1. stannite copper cadmium tin sulphide, ε_[100] = +3.6%, uniaxial: hybrid DFT (HSE06) theoretical E_gap 1.1 eV; vs measured: unstrained Cu2CdSnS4 (tetragonal, I-42m): band gap = 1.38 eV
2. cubic CaGeO3 perovskite [Pm-3m]: HISS theoretical E_gap 4.1 eV
3. CsRbS [P4_2/mmc, #131]: DSH theoretical E_gap 3.9 eV
4. tin monotelluride [Cmc2_1, #36]: LAK theoretical E_gap 0.4 eV; vs measured: SnTe (NaCl type, Fm-3m): band gap = 0.18 eV (300 K)
5. SrCrO4 [I41/amd]: DFT (PBEsol) theoretical E_gap 2.4 eV; vs measured: SrCrO4 (P21/c): band gap = 2.44 eV (powder, UV-visible diffuse reflectance)
6. SnCd3SSe3 [R3m, #160]: PBEsol+D3(BJ) theoretical E_gap 0.0 eV
7. copper trifluoride [R-3c, #167]: hybrid DFT (HSE06) (remark: doubtful) theoretical E_gap 0.0 eV
8. NbCoSi [F-43m, #216]: hybrid DFT (HSE06) theoretical E_gap 1.6 eV
9. YHfIr2 [P4/mmm, #123]: HSEsol theoretical E_gap 0.0 eV
10. CsH2I [Pmmn, #59]: DSH theoretical E_gap 7.3 eV
11. Pd3Si2 [R-3m, #166]: DFT (PBEsol) theoretical E_gap 0.0 eV
12. half-Heusler TaIrGe, +2% biaxial strain parallel to (110), zero out-of-plane strain: hybrid DFT (HSE06) theoretical E_gap 1.6 eV; vs measured: unstrained TaIrGe (cubic half-Heusler (LiAlSi-type), F-43m): band gap = 1.64 eV (ceramic, 300 K, UV-vis diffuse reflectance)